The (100) surface of CoSn2 [I4/mcm] (12.6 Å film) was studied in r2SCAN, where its surface energy γ equals 0.85 J/m2.
Within PBEsol, a neutral B interstitial in Ti11Sb5 [C2] (32-atom cell) is found to have a density of states within about 0.4 eV of the Fermi energy of 0.990 states/eV per atom.
La3AgAu [Cmcm] was studied in MACE-MPA-0 (machine-learned potential), where its Voigt–Reuss–Hill shear modulus equals 16.55 GPa, its VRH-averaged elastic modulus E equals 43.83 GPa, its max. Γ phonon freq. (computed cell) equals 95.37 cm⁻¹, its energy of mixing ΔE<sub>mix</sub> (reference states: La<sub>3</sub>Au<sub>2</sub> and La<sub>3</sub>Ag<sub>2</sub>, both in space group I4/mmm) equals 2.530 meV per atom, its Voigt-Reuss-Hill Poisson ratio ν<sub>VRH</sub> equals 0.325 and its v<sub>L</sub> (polycrystal) equals 2.790 km/s.
Within r2SCAN, the (11-20) AuBa<sub>3</sub> surface [R-3m, #166] (film 13.8 angstroms in thickness) is found to have a theoretical bandgap energy of 0.00 eV.
Ge<sub>7</sub>Ta<sub>10</sub> [P-31m, #162] was studied in PET-MAD-S 1.6 (machine-learned potential), where its bulk modulus B equals 167 GPa.
The (101) surface of Sc3PdAg2 [P4/mmm] (9.5 Å film) was studied in r2SCAN, where its surface energy γ equals 1.45 J/m2.
The (100) surface of SrCaMgAsSb [Cmc21] (9.0 Å film) was studied in PBEsol, where its surface energy γ equals 0.88 J/m2.
AgS<sub>3</sub>Sb [C2/m, #12] was studied in r²SCAN+D3(BJ), where its density of states within about 0.4 eV of the Fermi energy equals 0.394 states/eV per atom.
Within r²SCAN+SOC, the (010) As<sub>4</sub>MoV surface [Cm, #8] (film 4.9 angstroms in thickness) is found to have a work function of 4.56 eV.
Within r2SCAN, substitutional Bi on the Sn site in Cd<sub>2</sub>HfO<sub>6</sub>Sn [R3, #146] (on 1 of 4 sublattice sites) is found to have a maximum local spin moment of 0.148 μ_B.
A (010)-oriented surface of ScO<sub>2</sub> (scandium dioxide) [C2/m, #12] (film 6.7 angstroms in thickness) was studied in MACE-MPA-0 (machine-learned potential), where its surface energy γ equals 1.18 J/m2.
PtS2Cl2 [C2/m] was studied in r²SCAN+D3(BJ), where its cell volume per atom equals 20.7 Å^3/atom.
Within PBE0-1/3, substitutional Na on the Ba site (site 2 of 2) in Ba<sub>2</sub>O<sub>3</sub>Zn [C2/c, #15] (on 1 of 8 sublattice sites) (remark: doubtful: the run may have ended in a false, metastable or unconverged electronic or spin state) is found to have a theoretical widest gap in the density of states around E<sub>F</sub> of 3.721 eV and a theoretical gap between the highest occupied and lowest unoccupied levels of 0.000 eV.
Pt<sub>7</sub>Sn [Fm-3m, #225] was studied in r2SCAN, where its unit cell dimension a equals 7.966 Å.
Within PBEsol, substitutional Sb on the Te site (next to 3 Ca and 3 Sr) in Ca<sub>2</sub>SrTe<sub>3</sub> [P-3m1, #164] (on 1 of 12 sublattice sites) (remark: doubtful: the moment doesn't fit the electron count, so bands are partly filled on this k-mesh) is found to have a net spin magnetization integrated over the cell of 0.667 μ_B and a maximum local spin moment of 0.285 μ_B.
the (010) ordered GaP<sub>0.2</sub>As<sub>0.4</sub>Sb<sub>0.4</sub> surface [Cm, #8] (film 8.2 angstroms in thickness) was studied in BEEF-vdW (remark: doubtful: it includes the strain energy of another functional's geometry), where its surface energy γ equals 0.53 J/m2.
Experimentally, undoped Cu2Rb2S4Ti (P42/mcm) has a band gap of 2.19 eV (optical absorption). Within GW (G0W0@r²SCAN), substitutional Zr on the Ti site in Cu<sub>2</sub>Rb<sub>2</sub>S<sub>4</sub>Ti [P4<sub>2</sub>/mcm, #132] (on 1 of 4 sublattice sites) is found to have a theoretical widest gap in the density of states around E<sub>F</sub> of 2.967 eV and a theoretical gap between the highest occupied and lowest unoccupied levels of 2.967 eV.
Within HSE06, C<sub>2</sub>Sn<sub>2</sub>Ta<sub>3</sub>Ti [P3m1, #156] is found to have a density of states within about 0.4 eV of the Fermi energy of 0.375 states/eV per atom.
the (11-20) AsLaNZn surface [R3m, #160] (film 7.9 angstroms in thickness) was studied in r2SCAN, where its mean nearest-neighbour distance equals 2.109 Å, its geometric slab thickness excluding atomic radii equals 6.107 Å and its shortest interatomic distance equals 1.859 Å.
A (110)-oriented surface of Li<sub>2</sub>SiO<sub>3</sub> (dilithium metasilicate) [Cmc2<sub>1</sub>, #36] (film 9.3 angstroms in thickness) was studied in r2SCAN, where its mean nearest-neighbour distance equals 1.694 Å, its geometric slab thickness excluding atomic radii equals 9.218 Å and its shortest interatomic distance equals 1.566 Å.
Within HSE06, MnNi<sub>2</sub>RhSe<sub>8</sub> [C2/m, #12] (remark: not the ground state; doubtful: it includes the strain energy of another functional's geometry) is found to have an energy of mixing ΔE<sub>mix</sub> (reference states: RhNi<sub>3</sub>Se<sub>8</sub> and RhMn<sub>3</sub>Se<sub>8</sub>, both in space group P-3m1) of 14.67 meV per atom.
Within HSE06, a neutral Ba monovacancy in Ba<sub>2</sub>Cu<sub>3</sub>PdSb<sub>4</sub> [P-4m2, #115] (periodic cell with 30 atoms) is found to have a density of states within about 0.4 eV of the Fermi energy of 0.362 states/eV per atom.
the (100) CrV<sub>8</sub> surface [I4/mmm, #139] (film 4.4 angstroms in thickness) was studied in r2SCAN, where its mean nearest-neighbour distance equals 2.443 Å, its geometric slab thickness excluding atomic radii equals 2.582 Å and its shortest interatomic distance equals 2.428 Å.
Within PET-OMat-S (machine-learned potential), a neutral Rh monovacancy in Ga<sub>4</sub>MgRh<sub>2</sub> [P4<sub>2</sub>/mnm, #136] (28-atom supercell, referenced to the pure elements) is found to have a formation enthalpy of 2.14 eV.